With DFT (PBEsol), we obtain for BaPbTe2 in R3m a V/N of 37.6 Å^3/atom.
Calculations on half-Heusler BiNiY in F-43m (at 8 GPa) with DFT (PBEsol) yield an a-axis lattice constant of 6.233 Å, a ρ of 9.781 g/cc, an average nearest-neighbour interatomic distance of 2.699 Å, a shortest bond length from Ni to its first coordination sphere of 2.699 Å, a maximum first-shell Ni–neighbour separation r_max of 2.699 Å and a volume strain εV of -7.188 %. Measurements on BiNiY (F-43m) at ambient pressure find a = 6.408 Å (powder XRD).
Calculations on ordered Cd0.5Mg0.5O in P63/mmc with MACE-MPA-0 (machine-learned potential) (remark: without LO-TO splitting) yield a highest Γ-point phonon frequency of 802 cm^-1.
With DFT (PBEsol), we obtain for ordered MgS0.5Te0.5 in I-42d a bulk modulus B of 46 GPa.
With hybrid DFT (HSE06), we obtain for BaPd2Sn2 in C2/m a ΔEf of -0.83 eV per atom.
With HSEsol, we obtain for Ga2B2P3Sb in R3m a V/N of 17.2 Å^3/atom.
Calculations on S2Se4Sn2Zr in P3m1 with r²SCAN+D3(BJ) yield a lowest optical phonon frequency at Γ (imaginary shown as negative) of 20.18 cm^-1.
Calculations on BaGa in R-3m (-1.5% uniaxial strain along [11-20]) with hybrid DFT (HSE06) yield a V/N of 39.4 Å^3/atom.
Calculations on Ti3MoIr2 in Cmmm with DFT (PBEsol) (remark: without LO-TO splitting) yield a highest Γ-point phonon frequency of 296 cm^-1.
Calculations on CaIn2La4N2Sr in I4/mmm with hybrid DFT (HSE06) yield a S-wave velocity of the polycrystalline material of 2.796 km/s and a Debye temperature from elastic constants of 307.0 K.
With DFT (PBEsol), we obtain for AsCuLa in P-6m2 a ΔEf of -0.94 eV per atom.
With PET-MAD-S 1.6 (machine-learned potential), we obtain for CSiW2 in Pmm2 a ΔEf of 0.07 eV per atom.
With PET-OMat-S (machine-learned potential), we obtain for CoGe3Ni2 in P4/mmm a V/N of 12.9 Å^3/atom.
Calculations on perovskite KO3Ta (-2.4% uniaxial strain along [001]) with DFT (PBEsol) (remark: without LO-TO splitting) yield a highest Γ-point phonon frequency of 610 cm^-1. As measured, unstrained KO3Ta (Pm-3m) has a highest zone-centre phonon of 543 cm⁻¹ (powder, 300 K, infrared reflectivity).
With PET-OMAD-S (machine-learned potential), we obtain for ScZrW4 in F-43m a ΔEf of -0.07 eV per atom.
With DFT (r2SCAN), we obtain for LaMoN3 in P21/m a V/N of 16.9 Å^3/atom.
Calculations on F6HgMgRb2 in Fm-3m with DFT (PBEsol) yield a bulk modulus B of 65 GPa.
Calculations on AuGeSb in P213 (on the lattice of AuSnSb) with DFT (r2SCAN) (remark: without LO-TO splitting) yield a highest Γ-point phonon frequency of 169 cm^-1.
Calculations on P3Ta2 in P-6m2 with MACE-MPA-0 (machine-learned potential) yield a V/N of 16.5 Å^3/atom.
With r²SCAN+rVV10, we obtain for HfNbSe8Zr2 in C2/m (-1% biaxial strain in the (100) plane) an a-axis lattice constant of 12.36 Å, a b-axis lattice constant of 7.327 Å, a c-axis lattice parameter of 8.820 Å, a ρ of 6.216 g/cc, an average nearest-neighbour interatomic distance of 2.637 Å and a shortest bond length from Nb to its first coordination sphere of 2.617 Å.
With HSE06+D3(BJ), we obtain for Mo2S5Se3Ti2 in P3m1 (+3.38% shear strain between [11-20] and [1-100]) a DOS near EF (about ±0.4 eV) of 0.104 states/eV per atom, a strain-induced change in total energy of 4.520 meV atom⁻¹ and a tangential stress of 2.371 GPa.
With DFT (PBEsol), we obtain for AuPd2 in Immm a V/N of 15.3 Å^3/atom.
Calculations on Ga3InSTe3 in P3m1 (+2% biaxial strain in the (0001) plane, other dimensions held) with SCAN+rVV10 yield a strain-induced change in total energy of 6.667 meV atom⁻¹ and a mean in-plane normal stress in the tension-positive convention of 1.898 GPa.
Calculations on AgCa2Br5 in C2/c with optB88-vdW yield a theoretical smallest direct gap of 2.135 eV.